{"compound": "Sr2FeO3Cl", "space_group": "P4/nmm, No. 129", "method": "rSCAN", "density of states within about 0.4 eV of the Fermi level [states/eV per atom]": 0.114, "spin polarisation near the Fermi level [%]": -48.86, "largest spin moment on one atom [μB]": 3.967, "expt.": "ordered moment = 3.93 μB (for Fe, at 4 K, by neutron diffraction, on a powder)"}
{"compound": "Ru2IrSi3", "space_group": "P4/mmm, No. 123", "system": "neutral Ru vacancy defect, periodic cell with 24 atoms", "method": "hybrid DFT (HSE06)", "density of states within about 0.4 eV of the Fermi level [states/eV per atom]": 0.260}